Formula; Space group; Case; Theory; Remark; Result; measured
orthorhombic Zn₂Al₃Sb₃Se₂; Imm2; -; r²SCAN; -; electron effective mass 0.14 m_e; -
BPO4; Pc; gap: G0W0; the Bethe-Salpeter equation (on r2SCAN's bands, from G0W0's gap); -; theoretical photon energy of the first bright exciton (counted from G0W0's gap) 10.48 eV; -
hexagonal In₂MoS₂; P6̄m2; -; r2SCAN+rVV10; -; magnetic moment 0.00 μB/atom; -
BaCdGe; P63/mmc; -; r²SCAN; -; "plasmonic quality −ε1/ε2 at 633 nm 0.08; reflectance at 633 nm 50 %; transmittance of daylight through a film 10 nm thick 37 %"; -
hexagonal CaCdZn₄; P6̄m2; -; r²SCAN; -; magnetic moment 0.00 μB/atom; -
rhombohedral Mg₂P₂Se₆; R3̄; -; r2SCAN with independent particles and HSE06's gap, where absorption reaches 1 per μm; 0.48 eV above the gap; photon energy at which absorption reaches 1 per μm 3.51 eV; -
rhombohedral Sr₂HgUO₆; R3̄m; temperature: 300; r²SCAN; -; "lattice thermal conductivity in its best direction at 300 K by the Boltzmann equation in r2SCAN 6.70 W/(m K); lattice thermal conductivity in r2SCAN at 300 K in the worst direction 5.86 W/(m K); ratio of the lattice thermal conductivity in r2SCAN at 300 K in the best direction to that in the worst 1.1; mean lattice thermal conductivity with one isotope of each element at 300 K by the Boltzmann equation in r2SCAN 6.45 W/(m K); mean width of the phonons, as a share of their frequency, in r2SCAN at 300 K 2.1 %; share of the heat-carrying phonons' scattering that is by four-phonon collisions at 300 K by the Boltzmann equation in r2SCAN 5 %"; -
tetragonal KLiSe; P4/nmm; -; r²SCAN; -; volume 24.4 Å³/atom; volume = 24.62 Å³/atom (diffraction)
monoclinic Tl₂Cu₂Sn₃Se₈; C2/m; temperature: 300; r²SCAN; -; "lattice thermal conductivity in its best direction at 300 K by the Boltzmann equation in r2SCAN 0.99 W/(m K); mean lattice thermal conductivity with one isotope of each element at 300 K by the Boltzmann equation in r2SCAN 0.72 W/(m K); mean width of the phonons, as a share of their frequency, in r2SCAN at 300 K 4.8 %; share of the lattice thermal conductivity that is tunnelling between modes in r2SCAN at 300 K 22 %; share of the heat-carrying phonons' scattering that is by four-phonon collisions at 300 K by the Boltzmann equation in r2SCAN 17 %; free path beyond which half of the heat is carried at 300 K by the Boltzmann equation in r2SCAN 4.7 nm"; -
spinel ZnGa2O4; Fd-3m; -; r²SCAN; -; "density 6.18 g/cm³; energy above competing phases -54 meV/atom; cohesive energy 4.66 eV/atom"; density = 6.08 g/cm³ (spinel, X-ray density)
tetragonal CaZnAsH; P4/nmm; -; r²SCAN; -; "density-of-states mass of the electrons 0.33 mₑ; electron mass in the lightest direction 0.21 mₑ; electron mass in the heaviest direction 0.66 mₑ; electrons' distance to the next band at their edge 0.77 eV; density-of-states mass of the holes 3.95 mₑ; hole mass in the lightest direction 0.58 mₑ"; -
hexagonal NaNbTe₂; P6₃/mmc; -; r²SCAN; -; "density 6.05 g/cm³; energy above competing phases 6 meV/atom; cohesive energy 3.78 eV/atom"; -
TlScO2; Pmmn; -; r²SCAN; -; magnetic moment 0.00 μB/atom; -
cubic LiCo₄AlO₈; F4̄3m; -; r²SCAN; without LO-TO splitting; highest zone-center phonon 730 cm-1; -
hexagonal NaAu; P6₃/mmc; wavelength: 633, thickness: 10; PBEsol, for the best-conducting or the mean polarisation; -; energy of the lowest plasmon for the best-conducting or the mean polarisation 6.55 eV; -
monoclinic K₄ZnO₂(O₂); C2/m; -; r²SCAN; -; volume 19.2 Å³/atom; -
rhombohedral AgCrSe₂; R3m; -; r2SCAN+rVV10; -; volume 20.8 Å³/atom; volume = 20.66 Å³/atom (4 K, diffraction)
tetragonal CaPt₂Al₂; I4/mmm; -; r²SCAN; -; "share of sunlight that a flat surface absorbs 28 %; plasmonic quality −ε1/ε2 at 633 nm 1.19; reflectance at 633 nm 75 %; transmittance of daylight through a film 10 nm thick 36 %"; -
cubic Ba₂RuH₆; Fm3̄m; -; the Bethe-Salpeter equation (on r2SCAN's bands); -; "binding energy of the lowest singlet exciton by the Bethe-Salpeter equation 1.062 eV; height of the lowest singlet exciton above the lowest triplet 217.5 meV"; -
orthorhombic Rb₂Te; Pnma; -; HSE06+D3; -; volume 42.0 Å³/atom; -
triclinic Ga₂Si₄O₁₁; P1; -; r²SCAN; -; magnetic moment 0.00 μB/atom; -
Na2Ca5O5; I4/mmm; wavelength: 633, thickness: 10; r2SCAN, from the optical spectrum; -; plasma energy of the free electrons 2.73 eV; -
rhombohedral Sr₂AsCl; R3̄m; -; r²SCAN; -; "density 3.79 g/cm³; energy above competing phases 14 meV/atom"; -
NiCr2Se2S2; C2/m; -; r²SCAN; -; electron effective mass 1.69 m_e; -
rhombohedral Sr₂PtBr₂; R3̄m; -; r2SCAN with independent particles and rev-vdW-DF2's gap, where absorption reaches 1 per μm; -; photon energy at which absorption reaches 1 per μm 1.83 eV; -
cubic Sr₂CoTaO₆; Fm3̄m; -; r2SCAN+U; -; magnetic moment 0.00 μB/atom; -
trigonal AsTeI; P3m1; -; r²SCAN; -; "density-of-states mass of the electrons 1.54 mₑ; electron mass in the lightest direction 0.49 mₑ; electron mass in the heaviest direction 0.74 mₑ; electrons' distance to the next band at their edge 0.32 eV; density-of-states mass of the holes 2.76 mₑ; hole mass in the lightest direction 0.48 mₑ"; -
tetragonal Rh₃Zn₂Al₂; I4/mmm; -; r²SCAN; -; formation energy -0.85 eV/atom; -
rhombohedral ordered Na₀.₅Li₀.₅H; R3̄m; -; r²SCAN; -; "density 1.21 g/cm³; energy above competing phases 44 meV/atom; cohesive energy 2.17 eV/atom"; -
Th2Rh; I4/mcm; -; r²SCAN; -; magnetic moment 0.00 μB/atom; -
tetragonal PdPt₂Si₆; I4/mmm; element: Pt; r2SCAN, with a core hole; -; "mean Pt 4f7/2 binding energy with a core hole 73.82 eV; range of the Pt 4f7/2 binding energies over the sites 0.00 eV"; -
Ga2OF2; C2/c; -; HSE06; -; theoretical band gap 5.32 eV; -